DFT results

PBE predicts that Pt3Se4Te2 (space group P3m1) has a density of states within about 0.4 eV of the Fermi energy of 0.301 states/eV per atom.
PBEsol gives a neutral Sᵢ center in ordered Mg₀.₂₅Cd₀.₅Zn₀.₂₅S (space group Pm, No. 6) (under -1.2% of biaxial strain in the (001) plane ({10-10} on the underlying hexagonal axes), 32-atom cell) a maximum atomic displacement in the host lattice of 1.138 Å.
PBE+D3(BJ) gives Te substituting for I in CdHgBr2I2 (space group P-4m2) (1 in 8) an a-axis lattice constant of 4.307 Å, a cell parameter along the c axis of 11.77 Å, a ⟨d⟩ from the doped site to its 2 NNs of 2.775 Å and a change in average atomic volume of -0.678 %.
HSE06+D3(BJ) predicts that orthorhombic MgSiN2 (space group Pna21) has a calculated widest band gap in the vicinity of the Fermi level of 5.521 eV and a calculated energy of the lowest unoccupied state relative to the highest occupied state of 5.521 eV. Experiment gives MgSiN2 (Pna21) a band gap of 5.6 eV (wurtzite-type superstructure, orthorhombic, powder, X-ray absorption and emission spectroscopy).
PBE predicts that a (110) surface slab of SnZnSb₂ (about 9 Å thick, with As for the outermost Sb) has a VBM depth below vacuum of 4.59 eV.
HSE06 gives ScAlCl6 (space group R-3) a calculated E_gap of 4.43 eV.
PET-MAD-S 1.6 (machine-learned potential) predicts that an ordered InP₀.₆As₀.₄(010) slab (space group Cm, No. 8) (8.6 Å film) has a specific surface energy of 0.65 J/m^2.
HSE06 predicts that the (010) surface of Na2S (space group Pnma) (10.8 Å film) has a calculated E_gap of 2.72 eV.